With rev-vdW-DF2, we obtain for β-tetraphosphorus pentasulfide (remark: doubtful) a hole effective mass m_h* harmonically averaged over directions of 1.712 m_0.

Calculations on zinc-blende NbN (space group F-43m) with PBEsol yield a near-Fermi-level density of states (DOS, window half-width ≈ 0.2 eV) of 0.679 states/eV per atom, an average electron speed at the Fermi level of 3.736 10⁵ m/s and an energy relative to wurtzite of 45.90 meV per atom.

With HSE06, we obtain for PbTi₂SnO₆ (space group #123) a theoretical band gap of 2.2 eV.

With SevenNet-0 (machine-learned potential), we obtain for PbTeO3 (space group P21/m) a volume of 18 A^3/atom. When PbTeO3 (C2/c) is measured, the volume is 17.79 Å³/atom (diffraction).

With PBEsol, we obtain for Li2SnMoO6 (space group R3) a hole effective mass m_h* harmonically averaged over directions of 1.704 m_0.

With HSE06@PBE, we obtain for CaMgPI (space group R3m) a theoretical minimum direct band gap of 3.146 eV.

With RPBE, we obtain for TaVF (space group #8) (+3% biaxial strain in the (001) plane) a theoretical band gap of 0.0 eV.

Calculations on NiPd (space group #166) with PBEsol yield a net spin moment of 0.5 μB/atom.

Calculations on Fe2Mn (space group I4/mmm) with MACE-MPA-0 (machine-learned potential) yield a lowest optical phonon frequency at Γ (imaginary shown as negative) of 88.61 cm-1.

With PET-OMAD-S (machine-learned potential), we obtain for MgZn₂O₃ (space group #186) (+2.4% uniaxial strain along [1-100], other dimensions held) a total energy per atom referenced to zero strain of 4.126 meV per atom and a uniaxial stress σ (positive in tension) of 4.647 GPa.

Calculations on GeSiCSn (space group Pmn21) (+3% uniaxial strain along [100]) with LDA yield a near-Fermi-level density of states (DOS, window half-width ≈ 0.2 eV) of 0.268 states/eV per atom.

Calculations on Fe₃NiB₄ (space group #6) (+2.4% biaxial strain in the (010) plane, other dimensions held) with PET-OMat-S (machine-learned potential) yield a total energy per atom referenced to zero strain of 15.24 meV per atom and a direction-averaged in-plane stress σ_ip (positive for tension) of 12.06 GPa.

Calculations on Ga3PAs2 (space group Imm2) with PBE yield a theoretical band gap of 0.6 eV.

With PBE, we obtain for Ga₅Bi (space group #166) (remark: doubtful) a mass density of 6.668 g/cm³.

With PET-MAD-S 1.6 (machine-learned potential), we obtain for LaY (space group P-6m2) (at 8 GPa) a volume of 28 A^3/atom.

Calculations on copper with PET-MAD-S 1.6 (machine-learned potential) yield a K_0 of 132 GPa. Measurements on Cu (Fm-3m) find a bulk modulus of 137.8 GPa.